Calculations on ordered Si2.5Ge0.5C2 [Cm, No. 8] with r2SCAN yield a density of states within about 0.4 eV of the Fermi level of 0.093 states/eV per atom. Calculations on the (11-20) ordered PbS0.6Se0.4 surface [R-3m, No. 166] (6.3 Å thick film) with PBE yield a work function of 4.19 eV. Calculations on Al substituting for Si (site 5 of 5) in Ti8Si7Ge [P2/m] (1 in 14) with MACE-MPA-0 (machine-learned potential) yield a substitution energy of 0.16 eV. Experiment gives undoped SrTiO3 (I4/mcm) a band gap of 3.2 eV (single crystal, 4.2 K, spectroscopic ellipsometry). Calculations on a neutral vacant oxygen site (6-fold site) in tetragonal SrTiO3 [I4/mcm, No. 140] (40-atom supercell) with PBEsol yield a calculated widest gap near the Fermi level of 2.174 eV and a calculated gap between filled and empty levels of 0.000 eV.